First-principles data

[DFT (r2SCAN)] hexagonal delafossite ScCuO2: length of lattice vector a = 3.216 Å, c = 11.35 Å, crystallographic density Dx = 4.589 g/cm^3, mean nearest-neighbour (NN) spacing = 1.895 Å, minimum first-shell distance around O = 1.821 Å, maximum first-shell bond length around oxygen = 1.821 Å; vs experimental value: a = 3.218, c = 11.405 Å (250 K, diffraction)
[PET-MAD-S 1.6 (machine-learned potential)] Hf2ZrS2Te4 (C2/m) (remark: doubtful: it includes the strain energy of another functional's geometry): formation energy per atom = -1.29 eV atom⁻¹
[r²SCAN+D3(BJ)-ATM+SOC] Cu2GeSTe2 (Imm2): volume per atom = 23.5 Å3/atom
[DFT (r2SCAN)] MgAg2GeSe4 (I-42m, no. 121): calculated Eg (direct) = 0.599 eV
[hybrid DFT (HSE06)] Ti2Te (P63/mmc, no. 194): lowest zone-centre optic mode frequency (negative when imaginary) = 80.07 1/cm
[r²SCAN+D3(BJ)] SnSeS (P2/m, no. 10): formation energy per atom = -0.51 eV atom⁻¹
[DFT (PBEsol)] CoPtB2 (Amm2, no. 38): formation energy per atom = -0.15 eV atom⁻¹
[DFT (PBEsol)] Hg5S4Se (I4/mmm): DOS near EF (about ±0.2 eV) = 0.438 states/eV per atom
[DFT (PBEsol)] lanthanum tantalate (I41/amd, no. 141) (remark: without LO-TO splitting): top zone-centre optical mode = 888 1/cm; vs experimental value: LaTaO4 (P21/c): highest zone-centre phonon = 832 cm⁻¹ (polycrystal, 97.5% dense, infrared reflectivity fit)
[DFT (PBEsol)] MgHgSiGeP4 (I-4, no. 82): compression modulus = 76 GPa
[DFT (r2SCAN)] Ti5Ni3 (P4/mmm, no. 123) (remark: without LO-TO splitting): top zone-centre optical mode = 306 1/cm
[DFT (PBEsol)] GaB3P2Sb2 (Cmm2, no. 35): modulus of rigidity (Hill average) = 72.76 GPa, Young's modulus (Voigt–Reuss–Hill average) = 177.9 GPa, Voigt-Reuss-Hill Poisson ratio ν_VRH = 0.222, Vickers hardness HV from an empirical formula = 10.99 GPa, polycrystalline P-wave velocity = 6.326 km s⁻¹, transverse sound velocity vt of the polycrystalline aggregate = 3.780 km s⁻¹